{"compound": "monoclinic B2 Nb1 Ti1", "space_group": "Pm, No. 6", "method": "DFT-PBEsol", "average volume per atom [Å3/atom]": 11}
{"compound": "GaAs2", "space_group": "Pa-3", "method": "DFT (r2SCAN)", "average volume per atom [Å3/atom]": 20}
{"compound": "orthorhombic AlVO4 (aluminum vanadate)", "space_group": "Cmcm, No. 63", "method": "SevenNet-0+D3(BJ) (machine-learned potential)", "average volume per atom [Å3/atom]": 11}
{"compound": "tetragonal Al5 Pd1 Y1", "space_group": "P4/mmm, No. 123", "method": "r2SCAN+rVV10", "average volume per atom [Å3/atom]": 18}
{"compound": "rhombohedral Ga2 Se2 Te1", "space_group": "R3m, No. 160", "method": "optB88-vdW", "average volume per atom [Å3/atom]": 25, "expt.": "Ga2 Se2 Te1 (I41md): volume 28.26 Å³/atom (diffraction)"}
{"compound": "L11 PdAg", "space_group": "R-3m", "method": "DFT (r2SCAN)", "average volume per atom [Å3/atom]": 16}
{"compound": "FeBiO4", "space_group": "Cmmm", "method": "SevenNet-l3i5 (machine-learned potential)", "average volume per atom [Å3/atom]": 13}
{"compound": "tetragonal Ca1 F1 I1", "space_group": "P4/nmm, No. 129", "method": "DFT-PBEsol", "average volume per atom [Å3/atom]": 24}
{"compound": "orthorhombic Hf1 Pd2", "space_group": "Fmmm, No. 69", "method": "DFT (LDA)", "average volume per atom [Å3/atom]": 16}
{"compound": "orthorhombic Ag2 Ge1 Se1 Te2", "space_group": "Cmc21, No. 36", "method": "HSEsol", "average volume per atom [Å3/atom]": 28}
{"compound": "orthorhombic ordered Ga0.75Al0.25P0.25As0.75", "space_group": "Pmm2, No. 25", "method": "hybrid DFT (HSE06)", "average volume per atom [Å3/atom]": 22}
{"compound": "rhombohedral O6 Pb3 Sn1", "space_group": "R-3, No. 148", "system": "P = 3 GPa", "method": "DFT-PBEsol", "average volume per atom [Å3/atom]": 14}
{"compound": "CaC2-type strontium carbide", "system": "(001) biaxial strain, ε = -4.5%", "method": "LAK", "average volume per atom [Å3/atom]": 18, "expt.": "unstrained SrC2 (I4/mmm): volume 19.09 Å³/atom (diffraction)"}
{"compound": "orthorhombic copper monotelluride", "system": "(001) biaxial strain, ε = +4.5%", "method": "r2SCAN+D3(BJ)", "average volume per atom [Å3/atom]": 23, "expt.": "unstrained CuTe (Pmmn): volume 21.37 Å³/atom (diffraction)"}
{"compound": "tetragonal In1 La3 O1", "space_group": "P4/mmm, No. 123", "method": "hybrid DFT (HSE06)", "average volume per atom [Å3/atom]": 26}
{"compound": "trigonal Ag2 Se2 Sr1", "space_group": "P-3m1, No. 164", "method": "DFT (LDA)", "average volume per atom [Å3/atom]": 23}
{"compound": "beta-HgS", "space_group": "F-43m", "system": "+3% biaxial strain in the (001) plane", "method": "DFT (r2SCAN)", "average volume per atom [Å3/atom]": 26, "expt.": "unstrained HgS (F-43m): volume 25.05 Å³/atom (diffraction)"}
{"compound": "tetragonal Pt1 Si3 Sr1", "space_group": "I4mm, No. 107", "system": "P = 5 GPa", "method": "DFT (r2SCAN)", "average volume per atom [Å3/atom]": 18}
{"compound": "trigonal ordered Sn0.125Si0.875", "space_group": "P3m1, No. 156", "system": "uniaxial strain ε = -2.4% along [1-100]", "method": "DFT-PBEsol", "average volume per atom [Å3/atom]": 21}
{"compound": "orthorhombic WS3 (tungsten trisulfide)", "space_group": "Imma, No. 74", "method": "PET-MAD-S 1.6 (machine-learned potential)", "average volume per atom [Å3/atom]": 19}
{"compound": "tetragonal Li2 Si1 Sr1 Te4", "space_group": "I-42m, No. 121", "method": "PBEsol+D3(BJ)", "average volume per atom [Å3/atom]": 27}
{"compound": "monoclinic MgGeO3 (magnesium metagermanate)", "space_group": "P21/m, No. 11", "system": "(001) biaxial strain, ε = +3.6%", "method": "SevenNet-0+D3(BJ) (machine-learned potential)", "average volume per atom [Å3/atom]": 13, "expt.": "unstrained MgGeO3 (C2/c): volume 10.88 Å³/atom (293 K, diffraction)"}
{"compound": "Sc2PbSnO6", "space_group": "R3", "system": "+2% biaxial strain in the (0001) plane", "method": "optB88-vdW", "average volume per atom [Å3/atom]": 14}
{"compound": "chalcopyrite CuGaS2", "space_group": "I-42d", "system": "-0.75% biaxial strain in the (001) plane", "method": "DFT (r2SCAN)", "average volume per atom [Å3/atom]": 18, "expt.": "unstrained CuGaS2 (I-42d): volume 18.75 Å³/atom (diffraction)"}
{"compound": "hexagonal In1 S2 Sc1", "space_group": "P63/mmc, No. 194", "system": "(0001) biaxial strain, ε = -4.5%", "method": "r2SCAN+rVV10", "average volume per atom [Å3/atom]": 21}
{"compound": "cubic Ga1 Rh1 Ru1 Zr1", "space_group": "F-43m, No. 216", "method": "HISS", "average volume per atom [Å3/atom]": 15}
{"compound": "monoclinic Pb1 Rh10 Sn1", "space_group": "C2/m, No. 12", "method": "DFT (LDA)", "average volume per atom [Å3/atom]": 14}
{"compound": "rhombohedral ordered Hg0.8Zn0.2Se0.2Te0.8", "space_group": "R3m, No. 160", "method": "vdW-DF-cx", "average volume per atom [Å3/atom]": 33}
{"compound": "InBi", "space_group": "F-43m", "method": "BLYP", "average volume per atom [Å3/atom]": 44, "expt.": "InBi (P4/nmm): volume 29.88 Å³/atom (diffraction)"}
{"compound": "tetragonal Al1 Ca1 Zn3", "space_group": "I4mm, No. 107", "method": "r2SCAN+rVV10", "average volume per atom [Å3/atom]": 19}
{"compound": "PtNiSi", "space_group": "P3m1", "system": "+3.6% uniaxial strain along [1-100]", "method": "hybrid DFT (HSE06)", "average volume per atom [Å3/atom]": 13}
{"compound": "triclinic Br2 I1 In1", "space_group": "P-1, No. 2", "system": "P = 2 GPa", "method": "PET-OMat-S+D3(BJ) (machine-learned potential)", "average volume per atom [Å3/atom]": 32}